Calculated properties

With HSE06, we obtain for rock-salt hafnium mononitride (Fm-3m) (+2.4% uniaxial deformation along [111], cell otherwise fixed) a density of states within about 0.2 eV of the Fermi energy of 0.265 states/eV per atom, an average electron speed at the Fermi level of 12.10 10⁵ m/s, an E_strain of 8.438 meV/atom and a uniaxial tensile stress (negative in compression) of 9.900 GPa.

Calculations on ReSeTe (P3m1) with LDA yield a density of states within about 0.2 eV of the Fermi energy of 0.780 states/eV per atom and an average electron speed at the Fermi level of 3.503 10⁵ m/s.

Calculations on trigonal V3WAl2C2 (P3m1) with optB88-vdW yield a density of states within about 0.2 eV of the Fermi energy of 0.560 states/eV per atom.

Calculations on cubic CaZnGe (F-43m) with vdW-DF yield a density of states within about 0.2 eV of the Fermi energy of 0.087 states/eV per atom.

With rVV10, we obtain for trigonal Hf3SSeTe4 (P3m1) a density of states within about 0.2 eV of the Fermi energy of 0.214 states/eV per atom, a Hill shear modulus of 19.82 GPa, a Hill Young's modulus E_H of 49.12 GPa, a stiffness matrix element C11 of 86.66 GPa, a stiffness matrix element C12 of 18.82 GPa and a stiffness matrix element C13 of 12.47 GPa.

Calculations on TaNi6Al (P4/mmm) with r2SCAN yield a density of states within about 0.2 eV of the Fermi energy of 0.190 states/eV per atom.

With SCAN+rVV10, we obtain for monoclinic Si4Ge3Sn (Cm) a density of states within about 0.2 eV of the Fermi energy of 0.022 states/eV per atom.

Calculations on trigonal Hf2ZrWN4 (P3m1) with WC yield a density of states within about 0.2 eV of the Fermi energy of 0.380 states/eV per atom.

Calculations on trigonal SnGe3C2 (P3m1) (under biaxial strain of -0.8% in the (0001) plane) with r2SCAN+D3(BJ) yield a density of states within about 0.2 eV of the Fermi energy of 0.123 states/eV per atom.

With optB88-vdW, we obtain for Nb3VSn2 (Amm2) a density of states within about 0.2 eV of the Fermi energy of 0.543 states/eV per atom.

With r2SCAN+SOC, we obtain for TaWMoSi6 (Fmm2) a density of states within about 0.2 eV of the Fermi energy of 0.262 states/eV per atom.

With WC, we obtain for rhombohedral rhenium diboride (R-3m) a density of states within about 0.2 eV of the Fermi energy of 0.287 states/eV per atom.

With HISS, we obtain for trigonal Y2Zn6Ga (P-3m1) a density of states within about 0.2 eV of the Fermi energy of 0.444 states/eV per atom.

With r2SCAN-L, we obtain for Sc2SeP (P63/mmc) a density of states within about 0.2 eV of the Fermi energy of 0.485 states/eV per atom.

Calculations on tetragonal PtRhB2 (I-4m2) (P = 4.5 GPa) with OFR2 yield a density of states within about 0.2 eV of the Fermi energy of 0.474 states/eV per atom and an average electron speed at the Fermi level of 4.799 10⁵ m/s.

With r2SCAN-L, we obtain for MgTa2C (R3m) a density of states within about 0.2 eV of the Fermi energy of 0.380 states/eV per atom and an average electron speed at the Fermi level of 3.114 10⁵ m/s.

Calculations on tetragonal Hf3Ni2Ga (P4/mmm) with HSE06 yield a density of states within about 0.2 eV of the Fermi energy of 0.586 states/eV per atom.

Calculations on trigonal Hf2TiSe3Te3 (P3m1) (P = 0.5 GPa) with TM yield a density of states within about 0.2 eV of the Fermi energy of 0.271 states/eV per atom.

Calculations on AuZn4 (I4/mmm) with r2SCAN+SOC yield a density of states within about 0.2 eV of the Fermi energy of 0.232 states/eV per atom.

With PBEsol, we obtain for L10 CoPt (P4/mmm) (uniaxial strain ∥ [110]: -2.4%) a density of states within about 0.2 eV of the Fermi energy of 1.064 states/eV per atom, an average electron speed at the Fermi level of 4.047 10⁵ m/s, a spin polarization near E_F of -60.46 %, a max. atomic spin moment m_s of 1.857 μB, an E_strain of 5.377 meV/atom and a uniaxial tensile stress (negative in compression) of -5.455 GPa. As measured, CoPt (P4/mmm) has an ordered moment of 1.7 μB (for Co, on a powder).

Calculations on orthorhombic Ga3AlAsBi3 (Pmm2) (lattice parameters set to Ga3AlAsSb3 values) with vdW-DF3-opt2 yield a density of states within about 0.2 eV of the Fermi energy of 0.044 states/eV per atom.

Calculations on Rh3PtGa2 (P2/m) with HISS yield a density of states within about 0.2 eV of the Fermi energy of 0.421 states/eV per atom.

With revTPSS, we obtain for tetragonal LaNiGe (I41md) (lattice parameters set to LaIrGe values) a density of states within about 0.2 eV of the Fermi energy of 0.836 states/eV per atom.

With r2SCAN, we obtain for YRuIr (Imma) (+3% biaxial strain in the (001) plane, other dimensions held) a density of states within about 0.2 eV of the Fermi energy of 0.965 states/eV per atom, an E_strain of 39.04 meV/atom and a mean in-plane normal stress in the tension-positive convention of 10.92 GPa.

With HSE06, we obtain for Mn3Co4Ge (I4/mmm) (+1.6% biaxial strain in the (100) plane, other dimensions held) a density of states within about 0.2 eV of the Fermi energy of 0.440 states/eV per atom, a spin polarization near E_F of -38.28 % and a max. atomic spin moment m_s of 3.935 μB.

With PBEsol+SOC, we obtain for cubic CaZnAgGa (F-43m) a density of states within about 0.2 eV of the Fermi energy of 0.413 states/eV per atom and an average electron speed at the Fermi level of 7.601 10⁵ m/s.

With r2SCAN+rVV10, we obtain for trigonal Ti2SSeTe2 (P3m1) (under biaxial strain of -3.6% in the (0001) plane) a density of states within about 0.2 eV of the Fermi energy of 0.430 states/eV per atom, an E_strain of 24.78 meV/atom and a mean in-plane normal stress in the tension-positive convention of -4.723 GPa.

With TPSS, we obtain for orthorhombic ruthenium diboride (Pmmn) (ε_biax = +1% in the (010) plane, all other strains zero) a density of states within about 0.2 eV of the Fermi energy of 0.214 states/eV per atom.

With PBEsol, we obtain for ZrRu3C (Pm-3m) a density of states within about 0.2 eV of the Fermi energy of 0.293 states/eV per atom, a polarization-averaged intraband plasma energy of 4.285 eV and a product of resistivity and electron mean free path, averaged over directions of 15.68 10⁻¹⁶ Ω m².

With r2SCAN+SOC, we obtain for hexagonal Ti4AgInN2 (P-6m2) a density of states within about 0.2 eV of the Fermi energy of 0.513 states/eV per atom.

With PBEsol, we obtain for tetragonal Ir2RhZn (I-4m2) a density of states within about 0.2 eV of the Fermi energy of 0.624 states/eV per atom, an average electron speed at the Fermi level of 4.140 10⁵ m/s, a Hill shear modulus of 128.5 GPa, a Hill Young's modulus E_H of 335.7 GPa, a stiffness matrix element C11 of 402.1 GPa and a stiffness matrix element C12 of 229.2 GPa.

With r2SCAN, we obtain for orthorhombic Mg2Rh3In (Cmmm) (uniaxial strain ∥ [100]: -1.5%) a density of states within about 0.2 eV of the Fermi energy of 0.371 states/eV per atom, an E_strain of 2.127 meV/atom and a uniaxial tensile stress (negative in compression) of -2.982 GPa.